CsY6Bi2Te5 (space group P3m1) was studied in DFT-r2SCAN, where its heat of formation equals -1.5 eV/atom.

Within vdW-DF3-opt2, zirconium(IV) molybdate (ZrMo2O8) (space group C2/m) is found to have a volume per atom of 15 Å³/atom. As measured, ZrMo2O8 (C2/c) has a volume of 13.00 Å³/atom (diffraction).

The (011) surface of AgSn3 (space group Pmmm) was studied in DFT-r2SCAN, where its surface energy per unit area equals 0.4 J/m².

Within r2SCAN+rVV10, ordered InTe0.125S0.875 (space group R3m) is found to have a bulk elastic modulus of 27 GPa.

Within DFT-r2SCAN, MgMnV(BO3)2 (space group Pnn2) is found to have a heat of formation of -2.5 eV/atom.

Within r2SCAN+rVV10, Li3TaSb8O16 (space group C222) is found to have a density of 5.74 g/cm³, a formation energy with respect to competing phases of 23 meV per atom and a cohesion energy of 4.69 eV/atom.

LiInAlGeSb (space group R3m) was studied in r2SCAN+rVV10, where its net magnetic moment μ equals 0.0 μ_B/atom.

The (21-30) surface of BaGeO3 (space group P63cm) was studied in DFT-r2SCAN, where its surface energy per unit area equals 0.8 J/m².